Calculated properties

We ran r²SCAN+rVV10 on YNiI (space group P-3m1) and found that its magnetic moment per atom is 0.0 μB per atom.
We ran r²SCAN+D4 on Zr2TiO3S3 (space group P31m, No. 157) and found that its density ρ is 4.21 g/cm³ and its E_hull (compound itself excluded from the hull) is 221 meV per atom.
We ran r²SCAN+rVV10 on CdV2O2Cl4 (space group P21/c, No. 14) and found that its formation energy is -2.0 eV per atom.
We ran hybrid DFT (HSE06) on CaPoF6 (space group P42/m, No. 84) and found that its formation energy is -2.9 eV per atom.
We ran DFT-PBE on L10 iron platinum (space group P4/mmm, No. 123) and found that its formation energy is -0.2 eV per atom. Measurements on it find a formation enthalpy of -45.9 kJ/mol, or -0.238 eV per atom (give or take 0.02).
We ran DFT (r2SCAN) on Ba2BiNbO6 (space group Fm-3m) and found that its magnetic moment per atom is 0.0 μB per atom.
When rubidium aluminate (RbAlO2) (space group Cmce, No. 64) is calculated with DFT (r2SCAN), the formation energy is -2.8 eV per atom.
When Lu5Ni2Sb (space group I4/mcm, No. 140) is calculated with DFT (r2SCAN), the density ρ is 10.34 g/cm³, the energy of cohesion is 4.75 eV per atom and the DOS at the Fermi level is 0.76 per eV per atom.
When LiAg2AlF6 (space group Fm-3m, No. 225) is calculated with DFT (r2SCAN), the density ρ is 5.45 g/cm³, the E_hull (compound itself excluded from the hull) is -12 meV per atom and the energy of cohesion is 4.30 eV per atom.
We ran DFT-PBE on Na4CuAs2 (space group R-3m, No. 166) and found that its formation energy is -0.3 eV per atom.
When Li3NiCu5Ge3 (space group P4/nmm) is calculated with DFT (r2SCAN), the formation energy is -0.2 eV per atom.
When SrNi4Cu (space group P-6m2, No. 187) is calculated with DFT (r2SCAN), the magnetic moment per atom is 0.3 μB per atom.
When CaEu4Br4F6 (space group P-3m1, No. 164) is calculated with DFT (r2SCAN) (remark: the magnetic order is undecided), the maximum local moment m_max is 6.74 Bohr magnetons, the magnetisation μ0M is 0.93 T and the E(lowest non-FM order) − E(FM) is 0.0 meV per magnetic atom.
When Y3Co2Si3 (space group Cmcm, No. 63) is calculated with DFT (r2SCAN), the maximum local moment m_max is 1.16 Bohr magnetons, the magnetisation μ0M is 0.00 T, the magnitude of the spin polarization at the Fermi level is 0.0 % and the E(lowest non-FM order) − E(FM) is -4 meV per magnetic atom.
We ran hybrid DFT (HSE06) on lithium hexafluoroplumbate (Li2PbF6) (space group P-31m, No. 162) and found that its formation energy is -2.5 eV per atom.
When TlSnSbO6 (space group P-421m, No. 113) is calculated with r²SCAN+rVV10, the formation energy is -1.5 eV per atom.
We ran r²SCAN+U on Li3Fe3Mo2O12 (space group I-4m2, No. 119) and found that its formation energy is -1.9 eV per atom.
When U3P2S4 (space group Pmmn) is calculated with DFT (r2SCAN), the energy release (−ΔE) for reaction with water ice is 1.35 eV per molecule.
We ran DFT (r2SCAN) on Ba3OsON4 (space group P63mc, No. 186) and found that its density ρ is 6.55 g/cm³, its E_hull (compound itself excluded from the hull) is 83 meV per atom and its energy of cohesion is 5.12 eV per atom.
When MnGeF7 (space group P21, No. 4) is calculated with r²SCAN+U+rVV10 (remark: the magnetic order is undecided), the maximum local moment m_max is 3.27 Bohr magnetons, the magnetisation μ0M is 0.47 T and the E(lowest non-FM order) − E(FM) is 0.0 meV per magnetic atom.
When NiPtO2 (space group R-3m, No. 166) is calculated with DFT (r2SCAN), the formation energy is -0.9 eV per atom.
We ran DFT (r2SCAN) on CuMg2Mn3O8 (space group Cm, No. 8) and found that its calculated Eg (direct) is 0.59 eV.
We ran DFT (r2SCAN) on La2NiOsI (space group P-6m2) and found that its volume per atom is 27 Å³ per atom.
When KBaRe2O6 (space group P4/mmm, No. 123) (ISPIN = 1) is calculated with DFT (r2SCAN), the volume per atom is 12 Å³ per atom.
When VBrCl2 (space group C2/m, No. 12) is calculated with DFT-PBE, the maximum local moment m_max is 1.76 Bohr magnetons, the magnetisation μ0M is 0.19 T, the magnitude of the spin polarization at the Fermi level is 100 % and the E(lowest non-FM order) − E(FM) is 0.0 meV per magnetic atom.
When KInI4 (space group I-4) is calculated with DFT (r2SCAN), the density ρ is 3.67 g/cm³, the E_hull (compound itself excluded from the hull) is 30 meV per atom and the energy of cohesion is 2.38 eV per atom.
When LiCrMo2O8 (space group C2/m) (element: Li) is calculated with r²SCAN+U, the mean binding energy of lithium in the compound is 4.65 eV per atom, the V_avg for 100% Li extraction is 4.65 V, the ΔV/V0 on Li insertion (V0 = volume of the Li-free host) is -3.1 %, the energy of the fully Li-extracted structure relative to competing phases is 82 meV per atom and the average voltage for complete lithium deintercalation is 4.65 V.
We ran DFT-PBE on Be2PO2F5 (space group C2, No. 5) and found that its magnetic moment per atom is 0.0 μB per atom.
We ran r²SCAN+U on Co3Fe9O16 (space group P2, No. 3) and found that its calculated bandgap energy is 0.8 eV.
We ran DFT (r2SCAN) on calcium chloride (CaCl2) (space group R-3m, No. 166) and found that its volume per atom is 29 Å³ per atom. In the lab, CaCl2 (Pnnm) shows a volume of 28.09 Å³/atom (diffraction).
When CuMg2GaS4 (space group I-42m, No. 121) is calculated with r²SCANh, the formation energy is -1.2 eV per atom.
When MnFeVO4 (space group Imma) is calculated with DFT (r2SCAN), the magnetic moment per atom is 0.3 μB per atom.